Formula	Space group	Case	Method	Remark	Result	experimental value
Bi3SbTe6	-	sheet	PBE0@PBE	-	calculated smallest direct gap 2.156 eV	-
MoP	P-6m2	+1.6% uniaxial strain along [11-20]	PBE	-	volume 14.7 Å³/atom	unstrained MoP (P-6m2): volume = 14.35 Å³/atom (diffraction)
PbSnO2	#99	-	LDA	without LO-TO splitting	highest zone-center phonon frequency 449 cm-1	-
BST50	#99	-	PBEsol	-	volume 12.2 Å³/atom	-